First-principles data

Compound  Symmetry  System  Method  Remark  Result  measured
tetragonal ZrO2  -  +2% biaxial strain in the (001) plane  vdW-DF-cx  -  energy relative to the unstrained cell 14.94 meV/atom; mean in-plane stress, positive in tension 10.47 GPa  -
trigonal GeSi5C5Sn  P3m1  +2.4% biaxial strain in the (0001) plane, other dimensions held  LDA  -  density of states within about 0.4 eV of the Fermi level 0.162 states/eV per atom  -
VWN  Cm  -  r2SCAN  -  mean distance from the V site to its 3 nearest neighbours 2.017 Å  -
Ag6SnSb  Pmm2  -  rev-vdW-DF2  -  calculated band gap 0.00 eV  -
KLaTi2O6  P4/mmm  +2% biaxial strain in the (001) plane, other dimensions held  LDA  doubtful  hole mass (harmonic mean over directions) 1.187 m_e  -
trigonal WMoS3Se  P3m1  +2% biaxial strain in the (0001) plane, other dimensions held  GW (G0W0@PBEsol)  -  calculated band gap 1.12 eV  -
cubic C  Ia-3  -  PBEsol  -  shear modulus (Hill average) 533.0 GPa; Young's modulus (Hill average) 1114 GPa; energy relative to the R-3 structure -119.6 meV/atom; Poisson's ratio (Hill average) 0.045; Vickers hardness (empirical estimate) 80.49 GPa  C (diamond, Fd-3m): shear modulus 532.6 GPa (single crystal, GHz-ultrasonic interferometry), Young's modulus 1000 GPa (type IIa), Poisson's ratio 0.07 (298 K), Knoop hardness 7000 kgf/mm², or 68.65 GPa (298 K)
zinc-blende AlAs  -  -  GW (G0W0@PBEsol)  -  calculated band gap 2.02 eV  band gap 2.15 eV (zinc blende, 300 K, indirect)
monoclinic NiP2  C2/c  -1.6% biaxial strain in the (100) plane  MACE-MPA-0+D3(BJ) (machine-learned potential)  without LO-TO splitting  highest zone-center phonon frequency 440 cm⁻¹  -
Mn3Ru3Ge2  Amm2  on the lattice of Mn3Co3Ge2  vdW-DF-cx  -  density of states within about 0.2 eV of the Fermi level 1.021 states/eV per atom; spin polarisation near the Fermi level 17.82 %; largest spin moment on one atom 1.936 μB  -
tetragonal Ba2ZrTiO6  P4/mmm  -1% uniaxial strain along [001]  rigid-ion Morse (force field)  -  energy relative to the unstrained cell 1.122 meV/atom; uniaxial stress, positive in tension -2.633 GPa  -
GeSb  Fm-3m  -  PBE  -  lattice constant a 5.811 Å; density 6.581 g/cm³; mean distance to the nearest neighbour 2.905 Å; shortest distance from Ge to another atom 2.905 Å  -